Computed values

formula	symmetry	case	theory	remark	result	experiment
MgO$_2$ (magnesium peroxide)	Cmcm	-	HSEsol	-	calculated lowest direct bandgap 4.821 eV	MgO2 (Pa-3): optical gap = 4.41 eV (nanostructure, UV-Vis absorption)
Au$_2$SnSTe$_2$	P3m1	using the In$_2$SnSTe$_2$ cell parameters	PBEsol	doubtful: a control may not isolate what it is meant to, or may not be quite as described	minimum optical phonon frequency ω$_{min}$ at the Γ point (imaginary modes negative) -80.80 1/cm	-